Simulation summary

crystal; symmetry; case; theory; remark; result; lab value
Co4Ni3Pt3Cu2; I4/mmm, #139; -; WC; -; net moment 0.8 μB/atom; -
Rb2SrCdCl6; Fm-3m, #225; -; PBEsol+D3(BJ); -; "hole mass (harmonic mean over directions) 0.876 m_e; shear modulus (Hill average) 6.70 GPa; Young's modulus (Hill average) 18.74 GPa; elastic constant C11 65.08 GPa; elastic constant C12 14.03 GPa"; -
Fe4HfSi3; P4/mmm, #123; -1% (001) biaxial strain; HSE06 hybrid DFT; -; "energy relative to the unstrained cell 3.908 meV/atom; mean in-plane stress, positive in tension -5.676 GPa"; -
A15 Ti3Ir; -; -; r2SCAN+SOC; -; density of states within about 0.2 eV of the Fermi level 1.249 states/eV per atom; -
FeNi5; P-62m, #189; -; DFT (PBEsol); -; "elastic constant C13 133.4 GPa; elastic constant C33 413.6 GPa; elastic constant C44 77.38 GPa; largest spin moment on one atom 2.743 μB; Poisson's ratio (Hill average) 0.315; longitudinal speed of sound in a polycrystal 6.195 km/s"; -
Ni5PdSn2; I4/mmm, #139; -; PET-OMAD-S (machine-learned potential); -; bulk modulus 179 GPa; -
W; Im-3m; +1% uniaxial strain along [111]; EAM (force field); -; volume 16 Å³/atom; unstrained W (Im-3m): volume 15.85 Å³/atom (298 K, diffraction)
LaAu2ZnGa; I-4m2; -; vdW-DF-cx; doubtful: it relaxed to a cell whose proportions differ from the given one's by over 8%; lowest optical phonon at the zone centre (negative if imaginary) 53.98 cm⁻¹; -
ZnCoP2O7; P1; -; DFT (PBEsol); -; lowest optical phonon at the zone centre (negative if imaginary) 92.06 cm⁻¹; -
InGa5Bi6; P3m1; at 4 GPa; r2SCAN+rVV10; -; volume 30 Å³/atom; -
VMo; Pm-3m; -; DFT (PBEsol); -; "electron-phonon coupling constant λ 0.304; electrons' mean free path at 300 K 12.27 nm"; -
LaScPt2; Amm2, #38; -; HISS; -; calculated band gap 0.0 eV; -
In5P2N2Sb; Cm, #8; -; BLYP; doubtful: it includes the strain energy of another functional's geometry; energy of formation 0.1 eV/atom; -
CdZnGe; Cmcm; -; HISS; -; calculated band gap 0.0 eV; -
ZnHgO2; C2/c, #15; -3% (001) biaxial strain; LAK; -; calculated smallest direct gap 1.337 eV; -
SrNi2As2; I4/mmm, #139; +1.5% (100) biaxial strain; DFT (PBEsol); -; "density of states within about 0.2 eV of the Fermi level 0.584 states/eV per atom; energy relative to the unstrained cell 4.033 meV/atom; mean in-plane stress, positive in tension 2.287 GPa"; -
Nb3V3Ir2; R32, #155; -; DFT (PBEsol); -; "density of states within about 0.4 eV of the Fermi level 0.856 states/eV per atom; highest zone-centre vibration of the computed cell 317.4 cm⁻¹; energy of mixing from Nb3Ir and V3Ir in the Pm-3n structure 43.85 meV/atom"; -
AgGaSnO4; I-4; -; HSE06 hybrid DFT; doubtful; hole mass (harmonic mean over directions) 2.975 m_e; -
Ni2PdZn3; P4/mmm; -; MACE-MPA-0 (machine-learned potential); without LO-TO splitting; top optical phonon 202 cm-1; -
YScAg4; C2/m, #12; +1.5% (010) biaxial strain; DFT (PBEsol); without LO-TO splitting; top optical phonon 219 cm-1; -
Ti2Ag2Cu2InAl; P-4m2, #115; -; r2SCAN+rVV10; -; energy of formation -0.1 eV/atom; -
LiRhSSe; R3m, #160; -; PET-MAD-S 1.6 (machine-learned potential); -; volume 18 Å³/atom; -
BeZn4Se4Te; Cm, #8; -; DFT (PBEsol); doubtful; hole mass (harmonic mean over directions) 0.274 m_e; -
Ga5InN6; P3m1, #156; -; r2SCAN meta-GGA; doubtful; "mean electronic relative permittivity 6.035; long-wavelength refractive index (mean over directions) 2.457"; -
Hf3Fe2Ni; P4/mmm, #123; ε_[100] = +1%, uniaxial; MACE-MPA-0 (machine-learned potential); -; lowest optical phonon at the zone centre (negative if imaginary) 56.23 cm⁻¹; -
CaTeF6; C2/m, #12; -; r2SCAN meta-GGA; without LO-TO splitting; top optical phonon 575 cm-1; -
MgLaPt2P2; P-3m1; -; HSEsol; without LO-TO splitting; top optical phonon 332 cm-1; -
Ta3Cu2; I4/mmm; -; PET-OMat-S (machine-learned potential); -; "elastic constant C44 73.27 GPa; Poisson's ratio (Hill average) 0.353; longitudinal speed of sound in a polycrystal 4.214 km/s; transverse speed of sound in a polycrystal 2.008 km/s; elastic Debye temperature 267.5 K"; -
Nb2Ni3Co; R-3m, #166; pressure: 7.5 GPa; PET-MAD-S 1.6 (machine-learned potential); -; lowest optical phonon at the zone centre (negative if imaginary) 35.23 cm⁻¹; -
KTlSeS; Ima2, #46; -; r2SCAN meta-GGA; -; volume 28 Å³/atom; -
CuAu3F8; C2/m, #12; -; r2SCAN+D3(BJ); -; "density 7.847 g/cm³; mean distance to the nearest neighbour 2.008 Å; lattice constant a 11.71 Å; lattice constant b 5.685 Å; lattice constant c 5.945 Å; β of the conventional cell 120.4 °"; -
CsSbSTe; R3m, #160; -; GAM; -; volume 37 Å³/atom; -